When MoReS2Te2 (Cm) is calculated with rVV10, the V/N is 22.4 Å³ per atom. We ran r2SCAN on Cd2MnO3 (P-3m1, No. 164) and found that its V/N is 12.4 Å³ per atom. When Ag7Cu3 (C2/m) (at 4 GPa) is calculated with EAM (force field), the V/N is 15.0 Å³ per atom. We ran r2SCAN on Pb4Nb2O9 (P63/m, No. 176) and found that its V/N is 16.2 Å³ per atom. When Mg2Au2Ga (Immm, No. 71) (+3% (010) biaxial strain) is calculated with r2SCAN, the V/N is 19.4 Å³ per atom. We ran r2SCAN on Hf3ZrO8 (I-42m) (-2% biaxial strain in the (001) plane) and found that its V/N is 10.8 Å³ per atom. We ran PBEsol on BaScSnF (P4/nmm, No. 129) and found that its V/N is 26.7 Å³ per atom. We ran PET-OMat-S (machine-learned potential) on W6Ni7 (R-3m) and found that its V/N is 13.0 Å³ per atom. We ran HSE06 on Zr2BAs (Cmcm, No. 63) and found that its V/N is 16.7 Å³ per atom. When SnGe (P63mc, No. 186) is calculated with PET-OMAD-S (machine-learned potential), the V/N is 28.5 Å³ per atom. We ran AFQMC on cubic calcium zirconium oxide (Pm-3m, No. 221) and found that its V/N is 13.8 Å³ per atom. When it is measured, the volume is 12.99 Å³/atom (diffraction). When FePt4PdSb (P4/mmm) is calculated with r2SCAN, the V/N is 16.6 Å³ per atom.